r2SCAN predicts that ZnCuPd$_{2}$ (space group I-4m2) has a formation energy per atom of -0.31 eV per atom.
r²SCAN+rVV10 gives chalcopyrite MgSiN2 (space group I-42d) a mean atomic volume of 10.5 Å³ per atom.
HSE06+D3 gives PbCs$_{2}$I$_{2}$Br$_{2}$ (space group I4/mmm) a formation energy per atom of -1.44 eV per atom.
r²SCAN with spin-orbit coupling predicts that BiCdCa$_{2}$As (space group Cmc2$_{1}$) has a r²SCAN-calculated overall uniaxial share of spin polarisation at the conduction band edge of 87 % and a valley splitting at the valence band maximum (r2SCAN) of 0.000 meV.
HSE06 predicts that RbSCN (space group R3m) has a computed bandgap of 5.16 eV.
r2SCAN predicts that Ti$_{5}$Sr$_{4}$P$_{2}$O$_{9}$ (space group P4/mbm) has a formation energy per atom of -2.90 eV per atom.
Boltzmann transport at a constant relaxation time (r²SCAN's bands fitted to HSE06's, with spin-orbit coupling) predicts that Cu$_{2}$KRbH$_{4}$ (space group P2/c) has a hole transport effective mass at 600 K and a carrier density of 10²¹ cm⁻³ of 1.67 m0, a Seebeck coefficient at 600 K and a hole concentration of 10²¹ cm⁻³ in the constant relaxation time approximation of 150 μV K⁻¹, an n-type PF_best/PF_worst at 600 K and the optimal doping for the best axis of 2.9, a peak σS² along the most favourable axis relative to σS² along the least favourable axis at equal p-type doping (600 K) of 38.0, a N$_{v}$*K* at 600 K for an electron density of 10²¹ cm⁻³ of 1.2 and a Fermi surface complexity factor at a hole concentration of 10²¹ cm⁻³ and 600 K of 2.5.
r2SCAN gives BeAl3ThO3(BO3)3 (space group R32) a magnetic moment per atom of 0.00 μB per atom.
r2SCAN gives MoCaBa$_{3}$O$_{7}$ (space group P2$_{1}$) a mean atomic volume of 16.8 Å³ per atom.
r2SCAN gives BaPdF4 (space group I4/mcm) (temperature: 300) a phonon thermal conductivity κ$_{ph}$ in the direction where it is highest, from the Boltzmann equation with r2SCAN at 300 K of 3.25 W/(m·K), a 300 K lattice thermal conductivity (LTC) in the lowest-κ direction from r2SCAN Boltzmann transport calculations of 2.34 W/(m·K), a ratio of maximum to minimum directional lattice thermal conductivity at 300 K from the Boltzmann transport equation with the r2SCAN functional of 1.39, a r2SCAN-BTE orientationally averaged lattice thermal conductivity at 300 K in the isotopically pure limit of 2.65 W/(m·K), a r2SCAN average phonon linewidth-to-frequency ratio at 300 K of 5.2 % and a proportion of κ$_{L}$ due to wave-like phonon tunnelling at 300 K (Boltzmann equation, r2SCAN) of 10 %.
HSE06 gives Tl4CaF6 (space group R-3c) a computed bandgap of 4.30 eV.
In experiments on Ga (Cmcm), the volume is 18.63 Å³/atom (220 K, diffraction). r2SCAN gives fcc Ga a mean atomic volume of 17.8 Å³ per atom.
r²SCAN, for the best-conducting or the mean polarisation gives AlZn (space group R-3m) a lowest plasmon energy (best-conducting or mean polarization) of 14.44 eV.
r2SCAN predicts that AgPtCa$_{2}$ (space group Fm-3m) has a mass density of 7.06 g cm⁻³, a formation energy with respect to competing phases of 39 meV per atom, a cohesion energy of 3.82 eV per atom and a DOS(E$_{F}$) of 0.53 per eV per atom.
r2SCAN gives Sc7Zr10Ru3 (space group P1) a magnetic moment per atom of 0.00 μB per atom.
Boltzmann equation in r²SCAN+rVV10, with I's mass set to 35.5 gives ErSI (space group R-3m) (temperature: 300, mass of: I, mass: 35.5) an off-diagonal share of the phonon thermal conductivity at 300 K from r2SCAN Boltzmann transport with one atomic species assigned a different mass of 2 %, a four-phonon contribution to the total scattering rate of heat-carrying phonons at 300 K with one element's mass modified (BTE, r2SCAN) of 6 % and a phonon mean free path at 50% cumulative lattice thermal conductivity at 300 K (BTE, r2SCAN, one element's mass changed) of 32.3 nm.
HSE06 gives LiTaB$_{2}$O$_{6}$ (space group R-3) a computed minimum direct band gap of 5.78 eV.
r2SCAN predicts that LiBa2AuO4 (space group P4/mmm) has a formation energy per atom of -2.00 eV per atom.
derived from a calculation of effective masses (r²SCAN on HSE06+D3's structure, without spin-orbit coupling) predicts that CuI (space group P4/nmm) has an average in-plane hole effective mass (r2SCAN) of 0.64 m0.
Experiment gives Al3V (ξ, I4/mmm) a formation enthalpy of -110 kJ/mol. r2SCAN predicts that Al$_{3}$V (space group I4/mmm) has a formation energy per atom of -0.30 eV per atom.
HSE06 gives Ac2MgHfO6 (space group P21/c) a formation energy per atom of -3.42 eV per atom.
HSE06 gives Mg4ScPS4 (space group Cm) a formation energy per atom of -1.57 eV per atom.
rev-vdW-DF2 gives CsClF (space group I4/mmm) a magnetic moment per atom of 0.00 μB per atom.
In the lab, MoOCl4 (phase not stated) shows a formation enthalpy of -153 kcal/mol (298 K). r²SCAN+D4 predicts that MoOCl$_{4}$ (space group P-1) has a formation energy per atom of -1.30 eV per atom.